Simulation summary

According to r2SCAN meta-GGA, Hf3Ni3Sb4 in I-43d has a volume of 18.5 Å³ per atom. According to r2SCAN meta-GGA, monoclinic F5 K1 Ni1 in P21, #4 has a volume of 13.2 Å³ per atom. At the r2SCAN meta-GGA level, β-pyrochlore RbOs2O6 shows a density of 7.19 g/cm³, a cohesive energy of 5.12 eV/atom and a states at Fermi level of 0.29 per eV per atom. At the r2SCAN+rVV10 level, orthorhombic O5 Ta1 U1 in Pma2, #28 shows a density of 8.48 g/cm³, an energy above competing phases of 22 meV/atom and a cohesive energy of 7.41 eV/atom. According to r2SCAN+U, tetragonal Cs2 Fe1 O4 Zn1 in I-4, #82 has an energy of formation of -1.57 eV per atom. According to r2SCAN meta-GGA, NaOsO3 in R-3 has a density of 6.93 g/cm³, an energy above competing phases of 34 meV/atom and a cohesive energy of 4.95 eV/atom. At the r2SCAN+rVV10 level, cubic As1 Rh1 Th1 in F-43m, #216 shows a shear modulus of 35 GPa and a Young's modulus of 96 GPa. At the r2SCAN+U level, tetragonal NaFeF4 (sodium tetrafluoroferrate) in I41md, #109 shows a calculated least direct gap of 3.73 eV. According to r2SCAN meta-GGA, cubic C1 Co3 U1 in Pm-3m, #221 has a largest atomic moment of 2.23 μB, a magnetisation of 0.23 T, a size of the spin polarisation at Fermi level of 91 % and a lead of parallel spins over the best other order of -45.6 meV per magnetic atom. At the r2SCAN meta-GGA level, orthorhombic Ag1 Cu1 Gd2 Ge2 in Pmn21, #31 shows a net moment of 0.00 μB per atom. According to r2SCAN+rVV10, monoclinic Ir5 Se8 Tl1 in C2/m, #12 has a calculated band gap of 0.27 eV. According to r2SCAN meta-GGA, rhombohedral Mo1 Na2 O6 Ti1 in R3, #146 has a net moment of 0.00 μB per atom. At the r2SCAN meta-GGA level, cubic disodium tungstate shows a density of 5.20 g/cm³, an energy above competing phases of -78 meV/atom and a cohesive energy of 5.41 eV/atom. At the r2SCAN+U level, orthorhombic O10 P1 Pb1 V3 in Pna21, #33 shows a density of 4.11 g/cm³ and an energy above competing phases of 28 meV/atom. According to DFT (PBE), Hf4TiGa3 in I4/mcm has an energy of formation of -0.43 eV per atom. According to r2SCAN+rVV10, orthorhombic TcBr3 (technetium tribromide) in Fddd, #70 has a volume of 26.1 Å³ per atom. In experiments on TcBr3 (Pmmn), the volume is 26.39 Å³/atom (149 K, diffraction).